Simulation summary

With DFT (PBEsol), we obtain for an arsenic substitutional on germanium (AsGe) (site 12 of 13) in SnGe13 (P1) (1 in 26) a DOS near E_F (about ±0.4 eV) of 0.176 states/eV per atom. With DFT (r2SCAN), we obtain for Ta substituting for Sn in a sheet of SnTeS4 (1 in 12) (remark: doubtful) a substitution energy E_sub of -2.11 eV. Calculations on ScTi3AsP (Amm2) with MS-PBEl yield a DOS near E_F (about ±0.4 eV) of 0.766 states/eV per atom. With DFT (r2SCAN), we obtain for K substituting for Y in AlB2-type YB2 (P6/mmm) (1 in 8) a DOS near E_F (about ±0.4 eV) of 0.313 states/eV per atom. With MGGAC, we obtain for substitutional lithium (LiAl) in hcp Al (1 in 36) (remark: doubtful) a DOS near E_F (about ±0.4 eV) of 0.341 states/eV per atom. With DFT (PBEsol), we obtain for the (101) face of In4PdY5 (P4/mmm) (6.9 Å film) a work function of 3.61 eV. Calculations on a gold substitutional on platinum (AuPt) (site 2 of 5) in Pt5Ti5Ge3Si2 (R3m) (20% Au) with PBEsol+DMFT yield a largest paramagnetic-state d-shell local moment at long times of 0.562 μ_B and a max. instantaneous d moment of 1.701 μ_B. Calculations on the (001) face of α-FeSi2 (10.2 Å film) with hybrid DFT (HSE06) (remark: doubtful: it includes the strain energy of another functional's geometry) yield a specific surface energy of 2.49 J m⁻². With DFT (r2SCAN), we obtain for an oxygen substitutional on fluorine (OF) (6-fold site) in Na2CsF3 (Immm) (1 in 15) a total spin moment m_s of the cell of 1 μ_B and a largest atomic spin magnetic moment of 0.900 μ_B. Calculations on a neutral N vacancy in Sc2InN (Cmcm) (32-atom cell, from the pure elements) with PET-OMat-S (machine-learned potential) yield a defect formation energy of 4.31 eV. With AM05+U, we obtain for a copper substitutional on vanadium (Cu(V)) in V2Mg3O8 (Cmce) (1 in 4) a total spin moment m_s of the cell of 4 μ_B and a largest atomic spin magnetic moment of 0.904 μ_B. With PET-OMat-S (machine-learned potential), we obtain for InAl3Cu4La3 (R3m) a ΔE_f of -0.31 eV atom⁻¹. With DFT (PBEsol), we obtain for Pd3Hf5 (P4/mmm) a DOS near E_F (about ±0.2 eV) of 0.814 states/eV per atom, a modulus of rigidity (Hill average) of 50.63 GPa, an aggregate Young's modulus Y (VRH) of 136.3 GPa, an elastic stiffness c11 of 205.5 GPa, an elastic stiffness c12 of 100.8 GPa and an elastic stiffness c13 of 132.4 GPa. With OFR2, we obtain for a barium substitutional on potassium (BaK) in NbKRb2O4 (I-42m) (1 in 4) (remark: doubtful: the moment doesn't fit the electron count, so bands are partly filled on this k-mesh) a total spin moment m_s of the cell of 0.778 μ_B and a largest atomic spin magnetic moment of 0.032 μ_B. Calculations on a neutral tin-on-selenium antisite defect (SnSe) (next to 2 Ge and 1 Sn) in a sheet of Ge6SnSe8 (30-atom cell) with hybrid DFT (HSE06) yield a CBM depth below vacuum of 4.40 eV. Calculations on the (001) surface of Pt3Sn4 (C2/m) (5.4 Å film) with DFT (PBEsol) yield a calculated bandgap energy of 0.00 eV. Calculations on Ca2SiTe4 (Cmmm) with mBEEF yield an average volume per atom of 34.9 A^3/atom. Calculations on an antimony substitutional on bismuth (SbBi) in BiCaS2Cl (C2/m) (1 in 6) with DFT (PBEsol) yield a substitution energy E_sub of 0.25 eV. Calculations on a film with its surfaces parallel to the (110) planes of Pd2NbZr3 (about 10 Å thick ({110} on the underlying cubic axes), with Cu for the outermost Pd) with hybrid DFT (HSE06) yield a calculated bandgap energy of 0.00 eV. Calculations on Sn4CuPd (Fmmm) with optPBE-vdW yield a DOS near E_F (about ±0.4 eV) of 0.417 states/eV per atom. Calculations on the (001) face of Cu3Ag (P4/nmm) (13.7 Å film) with DFT (PBEsol) yield a calculated bandgap energy of 0.00 eV. With DFT (PBEsol), we obtain for the (010) surface of Ga (Cmcm) (8.0 Å film) a calculated bandgap energy of 0.00 eV. As measured, bulk Ga (Cmce) has a band gap of 0 eV (a metal, no gap). With PET-OMat-S (machine-learned potential), we obtain for the neutral nickel vacancy (VNi) in Al3NiHf2 (R-3m) (24-atom cell, from the pure elements) a defect formation energy of 2.43 eV. Calculations on a film with its surfaces parallel to the (10-10) planes of GaPt2Y (about 11 Å thick (on the ordered crystal's own axes), with Au for the outermost Pt) with v2-sregTM yield a work function of 3.70 eV. Calculations on Ga4Se3S (Cm) with BLYP+D3(BJ) (remark: doubtful: it includes the strain energy of another functional's geometry) yield a ΔE_f of -0.65 eV atom⁻¹. Calculations on the (110) face of AuPdV (I4mm) (9.7 Å film) with DFT (PBEsol) yield a DOS near E_F (about ±0.2 eV) of 0.990 states/eV per atom. Calculations on the (100) face of HfSe (I41md) (10.6 Å film) with r²SCAN+rVV10 yield a CBM depth below vacuum of 4.14 eV. With hybrid DFT (HSE06), we obtain for the (11-20) surface of Fe2Co2PtNi (P-3m1) (8.1 Å film) a work function of 4.73 eV. Calculations on InNi2Y (P63/mmc) with DFT (LDA) (remark: doubtful: it includes the strain energy of another functional's geometry) yield a ΔE_f of -0.41 eV atom⁻¹. With DFT (r2SCAN), we obtain for RhIrY6O14 (C2) a calculated bandgap energy of 0.00 eV. With hybrid DFT (HSE06), we obtain for Al2Ga3N5 (Imm2) a calculated max. energy gap near E_F of 3.891 eV and a calculated HOMO-LUMO gap of 3.891 eV. When Al0.4Ga0.6N (alloy, wurtzite, P63mc) is measured, the band gap is 4.22 eV (film, 295 K, optical transmission). With DFT (r2SCAN), we obtain for the (100) face of ZrMg (P4/nmm) (9.2 Å film) a work function of 3.39 eV.